Simulation summary

Formula & Space group & System & Theory & Remark & Result & lab value \\
\hline
Al$_5$GaInP$_7$ & R3m & neutral P vacancy (site 5 of 7), 42-atom cell & r2SCAN+D3(BJ)-ATM & - & net spin moment of the cell 1 μB; largest spin moment on one atom 0.091 μB & - \\
AcOH & F$\bar{4}$3m & N substitutional on O, 1 in 8 & MS0 & - & net spin moment of the cell 0.999 μB; largest spin moment on one atom 0.540 μB & - \\
GaB3N4 & P-43m & - & DFT (PBEsol) & - & bulk modulus 316 GPa & - \\
Pt$_3$La$_3$P$_2$ & Cmcm & - & rev-vdW-DF2 & - & computed band gap 0.00 eV & - \\
MoNbSe4 & Pmma & - & DFT (PBEsol) & - & density of states within about 0.4 eV of the Fermi level 0.568 states/eV per atom & - \\
FrAuSe & Cmcm & - & HSE06 hybrid DFT & - & computed smallest direct gap 2.542 eV & - \\
Rh$_8$Cr & I4/mmm & (110) surface, 11.3 Å film & vdW-DF-C09 & - & work function 4.90 eV & - \\
In$_2$Au$_3$Pd$_4$ & C2/m & (100) surface, 8.3 Å film & r2SCAN meta-GGA & - & mean distance to the nearest neighbour 2.744 Å; distance between the film's outermost nuclei 6.860 Å; shortest distance between two atoms 2.666 Å & - \\
anticotunnite Li$_2$O & - & (001) surface, 5.8 Å film & HSE12s & - & computed smallest direct gap 3.759 eV & - \\
Bi$_3$In$_2$Ca$_2$ & - & (001)-oriented film, about 10 Å thick ({0001} on the underlying hexagonal axes), with Ga for the outermost In & DFT (PBEsol) & - & density of states within about 0.2 eV of the Fermi level 0.511 states/eV per atom & - \\
Pd$_2$ZrSr & P4/mmm & (110) surface, 9.6 Å film & HISS & doubtful: it includes the strain energy of another functional's geometry & surface energy 0.83 J/m² & - \\
Rh$_2$NdP$_2$ & P4/nmm & - & DFT (PBEsol) & - & computed band gap 0.00 eV & - \\
Nb$_4$LaLi$_3$O$_{12}$ & Im$\bar{3}$ & Zn substitutional on Li, 1 in 6 & PBEsol+DMFT & - & largest lasting moment of a d shell in the paramagnet 0.131 μB; largest instantaneous moment of a d shell 1.431 μB & - \\
PbThRb$_2$S$_4$ & P2/m & - & MACE-MPA-0 (machine-learned potential) & - & energy of formation -1.41 eV per atom & - \\
HfGeO4 & I41/amd & - & MACE-MPA-0 (machine-learned potential) & - & bulk modulus 199 GPa & HfGeO4 (I41/a): bulk modulus = 242 GPa (high-pressure angle-dispersive powder X-ray diffraction) \\
CuRh$_3$Mg$_4$ & I4/mmm & (100) surface, 10.9 Å film & HISS & - & computed band gap 0.00 eV & - \\
CoP2O7 & C2 & N substituting for O (site 1 of 4), 1 in 21 & r2SCAN+rVV10 & - & net spin moment of the cell 14 μB; largest spin moment on one atom 3.280 μB & - \\
ordered In$_{0.625}$Ga$_{0.375}$As$_{0.5}$Sb$_{0.5}$ & P1 & neutral Ga-on-In antisite defect (site 2 of 5), 32-atom cell & DFT (PBEsol) & - & computed gap between filled and empty levels 0.000 eV & - \\
TlAcSe$_2$ & R$\bar{3}$m & (11$\bar{2}$0) surface, 9.0 Å film & r2SCAN meta-GGA & - & surface energy 0.58 J/m² & - \\
VMo$_3$S$_4$Te$_4$ & Imm2 & - & PBEsol+DMFT & - & largest lasting moment of a d shell in the paramagnet 0.397 μB; largest instantaneous moment of a d shell 1.890 μB & - \\
Ag$_2$H$_2$F$_5$ & Immm & - & r2SCAN+SOC & - & density of states within about 0.2 eV of the Fermi level 0.546 states/eV per atom & - \\
SnMo$_3$Nb$_3$Ge & R3 & In substitutional on Sn, 1 in 4 & HSE06 hybrid DFT & - & density of states within about 0.4 eV of the Fermi level 0.332 states/eV per atom & - \\
FeCr$_4$Nb$_5$ & P4/mmm & - & r2SCAN meta-GGA & - & energy of formation 0.14 eV per atom & - \\
YTa2Ni9 & R-3m & neutral Ni vacancy (10-fold site), 36-atom cell & r2SCAN meta-GGA & - & density of states within about 0.4 eV of the Fermi level 0.976 states/eV per atom & - \\